Calculated properties

DFT-PBEsol predicts that tungsten titanium iridium oxide (WTi2IrO8) (space group Cmm2) (P = 20 GPa) has an average volume per atom of 10.0 A^3/atom.

DFT (r2SCAN) gives IrPdNi4Ge4Si2 (space group I4mm) ((100) in-plane biaxial strain of +2.4%) an average volume per atom of 14.1 A^3/atom.

PBEsol+D3(BJ) predicts that BiAs2Te3 (space group P-3m1) has an average volume per atom of 27.5 A^3/atom.

MACE-MPA-0 (machine-learned potential) predicts that uranium palladium silicide (UPd2Si2) (space group I4/mmm) ((001) in-plane biaxial strain of +1.2%) has an average volume per atom of 17.3 A^3/atom. When unstrained UPd2Si2 (I4/mmm) is measured, the volume is 17.67 Å³/atom (diffraction).

r2SCAN+rVV10 predicts that ScGeTe4 (space group Cmc21) (at 6 GPa) has an average volume per atom of 25.8 A^3/atom.

DFT (r2SCAN) predicts that MoO2 (molybdenum(IV) oxide) (space group Pa-3) has an average volume per atom of 10.5 A^3/atom. In the lab, MoO2 (P21/c) shows a volume of 10.96 Å³/atom (diffraction).

hybrid DFT (HSE06) gives bismuth thallium fluoride (BiTlF6) (space group Fm-3m) (-1.2% [001] uniaxial strain) an average volume per atom of 21.3 A^3/atom.

sX-LDA gives RuO4 (ruthenium(VIII) oxide) (space group I-42m) an average volume per atom of 14.0 A^3/atom.

PET-OMat-S (machine-learned potential) gives Hf3TiNi6 intermetallic (space group Amm2) an average volume per atom of 14.4 A^3/atom.

DFT (r2SCAN) predicts that Ga5NAs3Sb (space group R3m) has an average volume per atom of 21.6 A^3/atom.

DFT-PBEsol gives sodium indium gallium telluride (Na2InGaTe4) (space group I-42m) an average volume per atom of 35.6 A^3/atom.

DFT-PBEsol gives TaW7 intermetallic (space group P4/mmm) ((100) in-plane biaxial strain of -1%) an average volume per atom of 15.7 A^3/atom.

DFT (r2SCAN) gives Y5TiZn6 intermetallic (space group Immm) an average volume per atom of 21.2 A^3/atom.

PBEsol+D3(BJ) predicts that wurtzite zinc(II) sulfide (initial structure: wurtzite) has an average volume per atom of 18.7 A^3/atom. As measured, it has a volume of 19.81 Å³/atom (diffraction).

SG4 predicts that β-elemental tin (+2.4% [001] uniaxial strain) has an average volume per atom of 26.9 A^3/atom. In the lab, unstrained Sn (I41/amd) shows a volume of 27.05 Å³/atom (diffraction).

SCAN+rVV10 predicts that 1T-TiSeS (space group P3m1) has an average volume per atom of 20.7 A^3/atom.